Computed values

## strontium aluminum oxide (Sr2AlO4) (I4/mmm), (001) surface plane, film thickness 6.2 Å
HSE06 hybrid DFT results
density of states within about 0.2 eV of the Fermi level: 0.665 states/eV per atom

## Ni5GeS2 (I4/mmm), O on the S site (O_{S}), 1 of 8 replaced
rVV10 results
density of states within about 0.4 eV of the Fermi level: 0.677 states/eV per atom
spin polarisation near the Fermi level: -0.27 %
largest spin moment on one atom: 0.195 μB

## hafnium titanium bismuth antimonide (Hf2Ti2BiSb) (I4mm), (100) surface plane, film thickness 5.9 Å
HISS results
remark: doubtful: it includes the strain energy of another functional's geometry
surface energy: 1.8 J/m²

## intermetallic Ag5AuCu10 (Immm)
DFT (PBEsol) results
density of states within about 0.4 eV of the Fermi level: 0.281 states/eV per atom
energy of mixing from Au3Cu5 and Ag3Cu5 in the Cmmm structure: -0.388 meV/atom

## vanadium silicide (VSi2) (I4/mmm), neutral vanadium antisite on the Si site, 27 atoms per supercell
optB88-vdW results
density of states within about 0.4 eV of the Fermi level: 0.498 states/eV per atom

## cinnabar (HgS) (P3_221), Se on the Hg site (Se_{Hg}), 1 of 12 replaced
SevenNet-l3i5 (machine-learned potential) results
remark: doubtful: it includes the strain energy of another functional's geometry
substitution energy: 1.0 eV

## β-InSe (P6_3/mmc)
DFT-LDA results
volume: 28 Å³ per atom

## eulytine (Bi4Si3O12), W on the Bi site (W_{Bi}), 1 of 8 replaced
r2SCAN+rVV10 results
net spin moment of the cell: 3 μB

## Ge2Si2C (010) surface (Cm), film thickness 7.2 Å
DFT (PBEsol) results
ionization potential: 4.9 eV

## Ag2CuPTe4 (I-4), Cd substituting for Ag (site 2 of 2), 1 in 8
r2SCAN+D3(BJ) results
substitution energy: -0.3 eV

## ZnIn2 (Fm-3m), Cd substituting for In, 1 in 16
DFT (PBEsol) results
remark: doubtful
density of states within about 0.4 eV of the Fermi level: 0.343 states/eV per atom

## orthorhombic CsAgCl2 (001) surface, film thickness 5.5 Å
HSE06 hybrid DFT results
theoretical band gap: 4.3 eV
observed: bulk CsAgCl2 (Cmcm): band gap = 4.17 eV (powder, UV-vis absorption)

## intermetallic NbCo (001) surface (Pnma), film thickness 10.0 Å
DFT (PBEsol) results
work function: 4.2 eV

## Sn2BiSb3Te8 (Cm), neutral Sb vacancy (V_{Sb}) (site 2 of 3), 42-atom supercell, referenced to the pure elements
rVV10 results
remark: doubtful
formation energy: 1.3 eV

## intermetallic Ni7PdCu2Ag2 (P1)
DFT (PBEsol) results
net magnetic moment: 0.3 μB per atom

## MgGa4O7 (C2/c)
HSE06 hybrid DFT results
theoretical widest gap near the Fermi level: 4.517 eV
theoretical gap between filled and empty levels: 4.517 eV

## intermetallic MgScGa (001) surface (Pnma), film thickness 12.4 Å
r2SCAN meta-GGA results
surface energy: 1.4 J/m²

## intermetallic MoIr3Al2 (110) surface (P4/mmm), film thickness 8.1 Å
MACE-MPA-0 (machine-learned potential) results
surface energy: 2.4 J/m²

## intermetallic Fe2Co3 (R-3m)
optPBE-vdW results
remark: not the ground state
net magnetic moment: 1.7 μB per atom

## intermetallic La3IrPd2Sn3 (P-62m), neutral interstitial Sn (Sn_{i}), 27-atom supercell, referenced to the pure elements
r2SCAN+SOC results
remark: doubtful: it includes the strain energy of another functional's geometry
formation energy: 2.6 eV

## hafnium cobalt silicide (Hf4Co7Si6) (Im-3m), Au on the Co site (Au_{Co}) (6-fold site), 1 of 14 replaced
DFT (PBEsol) results
density of states within about 0.4 eV of the Fermi level: 0.572 states/eV per atom

## FeRuAl6 (Pmn21)
DFT (PBEsol) results
energy of mixing from FeAl3 and RuAl3 in the P42/mnm structure: 4.848 meV/atom

## intermetallic Ti3Pd4 (101) surface (I4/mmm), film thickness 9.6 Å
MS-PBEl results
remark: doubtful: it includes the strain energy of another functional's geometry
surface energy: 2.0 J/m²

## palladium germanide (Pd2Ge) (P31m)
HSE06 hybrid DFT results
density of states within about 0.4 eV of the Fermi level: 0.194 states/eV per atom